DFT results

r2SCAN run on Al₂VO₄ [Imma] finished: volume = 10 Å³ per atom
r2SCAN run on Ti₂Ta₂V₆GaAl₃C₆ [P6̄m2] finished: volume = 12 Å³ per atom
r2SCAN run on Rb₃LiGe₉ [P4] finished: volume = 35 Å³ per atom
r2SCAN run on tungsten mononitride [Pm3̄m] finished: volume = 11 Å³ per atom [experiment: WN (P-6m2): volume 10.23 Å³/atom (diffraction)]
r2SCAN+rVV10 run on Hf₅NiSb₃ [P6₃/mcm] finished: volume = 20 Å³ per atom
r2SCAN run on trinickel silicide [Pm3̄m] finished: volume = 10 Å³ per atom
r2SCAN run on Mn4Fe8AlB4 [P-4m2] finished: volume = 10 Å³ per atom
r2SCAN run on TiNi₅Al₂ [Cmmm] finished: volume = 12 Å³ per atom
r2SCAN+rVV10 run on NiAs-type vanadium monotelluride finished: volume = 23 Å³ per atom [experiment: volume 20.61 Å³/atom (diffraction)]
r2SCAN run on BaLaFe₂O₅ [P4/mmm] finished: volume = 14 Å³ per atom
r2SCAN run on BaSrO2 [R-3m] finished: volume = 19 Å³ per atom
r2SCAN run on Th₃GeO₄ [R3̄m] finished: volume = 18 Å³ per atom
r2SCAN run on RaNdFe2O5 [P4/mmm] finished: volume = 13 Å³ per atom
r2SCAN run on rocksalt zinc sulfide finished: volume = 16 Å³ per atom [experiment: ZnS (P63mc): volume 19.81 Å³/atom (diffraction)]
r2SCAN run on γ′-trinickel aluminide [Pm3̄m] finished: volume = 11 Å³ per atom
r2SCAN+rVV10 run on TaTe [P6̄m2] finished: volume = 21 Å³ per atom